Computed values

[DFT-PBEsol] Ga5P2As2Sb (space group I-4m2): volume = 23 Å³ per atom
[PET-OMat-S+D3(BJ) (machine-learned potential)] InAl2As2Sb (space group Imm2, No. 44): volume = 27 Å³ per atom
[DFT-PBEsol] L11 NiCu (space group R-3m): volume = 11 Å³ per atom
[DFT-PBEsol] InGa5N6 (space group Cm, No. 8): volume = 12 Å³ per atom
[r2SCAN+rVV10] Sn2GeSi3C6 (space group P-62m, No. 189): volume = 16 Å³ per atom
[PET-OMAD-S (machine-learned potential)] NbW4 (space group I4/mmm): volume = 16 Å³ per atom
[DFT-r2SCAN] Zr2HfTiGe4Si4 (space group C2): volume = 17 Å³ per atom
[rev-vdW-DF2] ordered FeS0.5Se0.5 (space group P4mm, No. 99): volume = 17 Å³ per atom
[PBE+D3(BJ)] YOI (yttrium oxyiodide) (space group P4/nmm, No. 129): volume = 23 Å³ per atom
[SevenNet-l3i5 (machine-learned potential)] CdSnO3 (space group C2/m): volume = 14 Å³ per atom
[PET-OMAD-S (machine-learned potential)] ordered Ga0.8Al0.2P (space group R3m, No. 160): volume = 20 Å³ per atom
[PET-OMat-S (machine-learned potential)] α-gallium oxide (space group R-3c, No. 167): volume = 10 Å³ per atom; vs experiment: Ga2O3 (C2/m): volume = 10.44 Å³/atom (273 K, diffraction)
[PET-OMAD-S (machine-learned potential)] KAg3Se2 (space group C2/m, No. 12): volume = 23 Å³ per atom; vs experiment: volume = 23.98 Å³/atom (diffraction)
[GFN1-xTB (tight binding)] chalcopyrite GaP0.5As0.5: volume = 23 Å³ per atom
[PET-OMat-S (machine-learned potential)] ZnSe (space group Fm-3m): volume = 19 Å³ per atom; vs experiment: ZnSe (F-43m): volume = 22.55 Å³/atom (diffraction)
[MACE-MPA-0 (machine-learned potential)] Fe2CoPt2Mn2Ni (space group C2/m): volume = 13 Å³ per atom